First-principles data

Crystal  Symmetry  System  Functional  Remark  Result  lab value
triclinic C16H22N2O4S  P1  at 4 GPa  HISS  -  calculated energy band gap 2.12 eV  -
monoclinic IrO6SnSr2  C2/m  -  DFT-HSE06  -  formation enthalpy -1.92 eV per atom  -
hexagonal C2CdInZr4  P-6m2  -  PET-MAD-S 1.6 (machine-learned potential)  -  GH 54.29 GPa; VRH Young's modulus 138.8 GPa; C11 216.2 GPa; C12 58.27 GPa; C13 52.92 GPa; C33 180.8 GPa  -
cubic IrW3  Pm-3n  -  MACE-MPA-0 (machine-learned potential)  without LO-TO splitting  highest phonon wavenumber at q = 0 (without LO–TO splitting) 156 cm⁻¹  -
trigonal As2O6Ra  P-31m  +0.8% uniaxial strain along [1-100]  DFT-HSE06  doubtful  hole effective mass (harmonic mean over directions) 1.835 mₑ  -
C17H10N5O8Se4  P-1  on the lattice of C17H10N5O8S4  HSE06+D3(BJ)  -  calculated Eg^dir 1.121 eV; hole effective mass (harmonic mean over directions) 1.832 mₑ  -
Cs2Sr2PAs  P4mm  -  WC  -  electron band mass 0.22 mₑ  -
ZnGa2Se4  Fd-3m  -4.5% uniaxial strain along [110]  DFT-HSE06  -  calculated Eg^dir 1.295 eV; strain energy 13.09 meV per atom; stress along the uniaxial loading direction (positive for tension) -4.280 GPa  unstrained ZnGa2Se4 (defective stannite, I-42m): band gap = 2.44 eV (single crystal, 0 K, temperature-dependent optical absorption)
orthorhombic PbZrF6 (lead hexafluorozirconate)  Cmme  -  DFT-r2SCAN  -  calculated energy band gap 5.65 eV  -
YbMn2Ge2  I4/mmm  -  DFT-r2SCAN  not the ground state; 4f moments left out  density of states within about 0.2 eV of the Fermi energy 0.396 states/eV per atom; spin polarization P close to the Fermi level 2.70 %; maximum spin magnetic moment on a single atom 3.836 Bohr magnetons  ordered moment = 3.03 μB (for Mn, at 10 K, by neutron diffraction, on a powder)
D019 Fe3Ga  P63/mmc  +1.5% biaxial strain in the (0001) plane  DFT-PBEsol  -  calculated energy band gap 0.00 eV  -
rhombohedral MgAl2O4 (magnesium aluminium oxide)  R3m  -3.6% uniaxial strain along [11-20]  DFT-PBEsol  -  strain energy 11.07 meV per atom; stress along the uniaxial loading direction (positive for tension) -10.56 GPa  -
monoclinic NiRh2  C2/m  -  optPBE-vdW  -  net spin moment 0.33 μB/atom  -
orthorhombic silicon(IV) sulfide  -  -  HSE06+D3  -  calculated energy band gap 4.05 eV  -
orthorhombic Al3Mn2Pt  Pmmm  spins up-up-down-down  DFT (LDA)  -  net spin moment 0.00 μB/atom  -
tetragonal Gd2O3 (gadolinium(III) oxide)  P-4m2  -  SevenNet-l3i5 (machine-learned potential)  -  volume per atom 16.6 Å³/atom  Gd2O3 (Ia-3): volume = 15.80 Å³/atom (293 K, diffraction)